Calculated properties

When rhombohedral Ir3O8Ta (R-3) is calculated with GGA-PBEsol, the lowest optical phonon at the zone centre (negative if imaginary) is -59.43 cm⁻¹. When tetragonal HfS6SnSr2 (P4mm) is calculated with r²SCAN, the formation energy is -1.54 eV/atom. When PdSnS (Pca21) is calculated with r²SCAN, the bulk modulus is 104 GPa. We ran GGA-PBEsol on orthorhombic ordered Al0.5In0.5 (Fdd2) and found that its volume is 21.3 Å³/atom. We ran BLYP on orthorhombic MoRu3 (Pmm2) (-1% uniaxial strain parallel to [010]) and found that its density of states within about 0.2 eV of the Fermi level is 0.922 states/eV per atom and its mean Fermi velocity is 4.556 10⁵ m/s. We ran MACE-MPA-0 (machine-learned potential) on Gd2CoAl4Sn2 (I4/mmm) and found that its elastic constant C44 is 37.67 GPa, its Poisson's ratio (Hill average) is 0.248, its longitudinal speed of sound in a polycrystal is 4.816 km/s, its transverse speed of sound in a polycrystal is 2.787 km/s and its elastic Debye temperature is 335.4 K. When orthorhombic B3GaN4 (Imm2) is calculated with DFT-LDA, the calculated band gap is 1.50 eV. We ran GGA-PBEsol on orthorhombic Ag14AlCo (Cmmm) and found that its density of states within about 0.4 eV of the Fermi level is 0.450 states/eV per atom, its spin polarisation near the Fermi level is -39.53 % and its largest spin moment on one atom is 1.758 μB. When rhombohedral CdO6Sc2Si (R3) is calculated with MACE-MPA-0 (machine-learned potential), the volume is 11.1 Å³/atom. We ran GGA-PBEsol on hexagonal As2Sc3Se (P63/mmc) (keeping the Sc3As2Te lattice) and found that its density of states within about 0.4 eV of the Fermi level is 0.338 states/eV per atom. When tetragonal Pb4S3Se2Sn (I4/mmm) is calculated with r²SCAN, the volume is 27.5 Å³/atom. We ran GGA-PBEsol on orthorhombic Al7CoTa2Ti2 (Imm2) (biaxial ε∥ = -0.5%, (001) plane) and found that its longest distance from Co to its first shell of neighbours is 2.764 Å and its strain normal to the (001) plane is 0.424 %. When rhombohedral CH6BF4N3 (R3m) is calculated with r²SCAN+D3(BJ), the volume is 8.8 Å³/atom. In the lab, it shows a volume of 9.73 Å³/atom (diffraction). When LaIn2BiTe4 (P2/m) is calculated with GGA-PBEsol, the Poisson's ratio (Hill average) is 0.268, the longitudinal speed of sound in a polycrystal is 2.880 km/s, the transverse speed of sound in a polycrystal is 1.621 km/s and the elastic Debye temperature is 166.3 K. When monoclinic GeIn4Mg4 (Cm) is calculated with r²SCAN, the formation energy is -0.05 eV/atom. We ran MS-B86bl on cubic MgNi7 (Fm-3m) and found that its density of states within about 0.2 eV of the Fermi level is 0.942 states/eV per atom, its spin polarisation near the Fermi level is -62.46 % and its largest spin moment on one atom is 0.702 μB. We ran r²SCAN on tetragonal As3Ir4Lu2Mn (P-4m2) (keeping the La2MnIr4As3 lattice) and found that its net magnetic moment is 0.35 μB/atom. We ran GGA-PBEsol on Cs2NaLi2Br5 (P1) (+3% uniaxial strain along [100]) and found that its volume is 33.0 Å³/atom. When rhombohedral Li2Rh3 (R-3m) (keeping the Rh3Ni2 lattice) is calculated with PBEsol+DMFT, the largest lasting moment of a d shell in the paramagnet is 0.122 μB, the largest instantaneous moment of a d shell is 1.286 μB and the mass enhancement of the quasiparticles is 1.199. When V2NbCu3 (P4/mmm) is calculated with rev-vdW-DF2, the formation energy is 0.14 eV/atom. We ran r²SCAN+D3(BJ) on monoclinic HfSSe2TaTe (C2/m) (+1.6% (010) biaxial strain, out-of-plane dimension fixed) and found that its mean distance to the nearest neighbour is 2.604 Å, its shortest distance from Te to its first shell of neighbours is 2.806 Å and its longest distance from Te to its first shell of neighbours is 2.844 Å. We ran GGA-PBEsol on Ni5Ag2Sb (I4/mmm) and found that its formation energy is 0.02 eV/atom. When tetragonal Al3FeRu4 (P4/mmm) (-2.25% uniaxial strain parallel to [001]) is calculated with r²SCAN+SOC, the net magnetic moment is 0.00 μB/atom. We ran HISS on hexagonal AgF2H (P63/mmc) (biaxial ε∥ = +1.6%, (0001) plane) (remark: doubtful) and found that its hole mass (harmonic mean over directions) is 4.685 m_e.